First-principles data

1. Ag2IBr (P4/mmm): LDA (remark: doubtful) mean density of states in a window of roughly ±0.2 eV centred on E_F 0.070 states/eV per atom
2. rock-salt ZnO (Fm-3m), -1.6% biaxial strain in the (001) plane: PBE+D3(BJ) average electron effective mass 0.18 m0; vs experiment: unstrained ZnO (hexagonal (C6v), P63mc): electron mass 0.28 m_e (single crystal)
3. Cd2 S1 Te1 (P3m1, no. 156), (0001) plane strained biaxially by +3%, remaining dimensions unchanged: Stillinger-Weber (force field) lowest zone-center optical phonon frequency (negative if imaginary) 70.62 cm⁻¹
4. F11 Mn1 Tl1 Zr2 (C2/m, no. 12): r2SCAN magnetic moment 0.3 μ_B/atom
5. Ni1 P1 Zr2 (P21/m, no. 11), biaxial ε_∥ = +1.6%, (001) plane: PBE calculated bandgap energy 0.0 eV
6. As1 Li1 Pd2 (Fm-3m, no. 225): PBE+rVV10L mean density of states in a window of roughly ±0.2 eV centred on E_F 0.523 states/eV per atom, average v_F 5.266 10⁵ m/s
7. Nb2 O5 Rb1 (Cmmm, no. 65), (001) plane strained biaxially by -2.25%, remaining dimensions unchanged: rev-vdW-DF2 mean density of states in a window of roughly ±0.2 eV centred on E_F 0.189 states/eV per atom, E_strain 19.47 meV per atom, average in-plane stress (tensile positive) -11.51 GPa
8. As2 Nb1 Ta1 (Pmm2, no. 25): optB88-vdW mean density of states in a window of roughly ±0.2 eV centred on E_F 0.184 states/eV per atom
9. Ga1 Ge1 S4 Sc1 (I-4m2, no. 119): PET-MAD-S 1.6 (machine-learned potential) formation energy -1.0 eV/atom
10. O6 Pb2 Ta1 Ti1 (P4/mmm, no. 123), uniaxially strained by +1.6% along [110]: PBE average lateral strain -0.574 %
11. GeSi7C8 (Pm): PBE (remark: doubtful) average electron effective mass 0.36 m0
12. Cs2 I6 Pb1 Sn1 (P4/m, no. 83), biaxial ε_∥ = -3.6%, (001) plane: PBE average electron effective mass 0.12 m0
13. Ga1 In3 (Cmmm, no. 65), (100) plane strained biaxially by -4.5%, remaining dimensions unchanged: r2SCAN mean distance to the closest neighbouring atom 3.077 angstrom, minimum distance from In to its nearest neighbors 3.077 angstrom, maximum first-shell bond length around indium 3.176 angstrom
14. Bi1 Ge1 Sb3 Te7 (P3m1, no. 156), biaxial ε_∥ = -0.75%, (0001) plane: rev-vdW-DF2 (remark: doubtful: the gap is so narrow that the bands may be inverted) directional harmonic mean hole mass ⟨1/m_h*⟩⁻¹ 0.043 m0
15. W4Se7Te (P3m1), +1% biaxial strain in the (0001) plane: GFN1-xTB (tight binding) average electron effective mass 0.63 m0
16. Al1 As1 B1 Sb1 (Pmm2, no. 25): PET-OMat-S (machine-learned potential) formation energy 0.2 eV/atom
17. Hg3 S5 Se1 Zn3 (P3m1, no. 156): HSE06 calculated E_g (direct) 0.603 eV
18. O2 Ti1 (P3121, no. 152), uniaxially strained by +1.6% along [1-100]: GLLB-SC calculated bandgap energy 5.8 eV; vs experiment: unstrained O2 Ti1 (I41/amd): band gap 3.4 eV
19. Ca2 Hf1 O6 Zr1 (Fm-3m, no. 225), in the unit cell of Sr2HfZrO6: HSE06@PBE calculated bandgap energy 5.3 eV
20. Ge1 Si3 (R3m, no. 160), biaxial ε_∥ = +3%, (0001) plane: PBE+SOC calculated bandgap energy 0.4 eV
21. Se2 Ti1 W1 (P-3m1, no. 164): PBEsol (remark: doubtful: it includes the strain energy of another functional's geometry) formation energy -0.3 eV/atom
22. Ga1 In1 Se2 (P3m1, no. 156), biaxial ε_∥ = +1.5%, (0001) plane: PBE+D3(BJ) calculated bandgap energy 0.2 eV
23. Au1 Cu1 Sn2 (P-6m2, no. 187): PET-OMat-S (machine-learned potential) (remark: without LO-TO splitting) highest optical phonon frequency at Γ 220 cm⁻¹
24. SrCaTi2O6 (Cmcm), -1.5% biaxial strain in the (010) plane: PBEsol calculated E_g (direct) 2.209 eV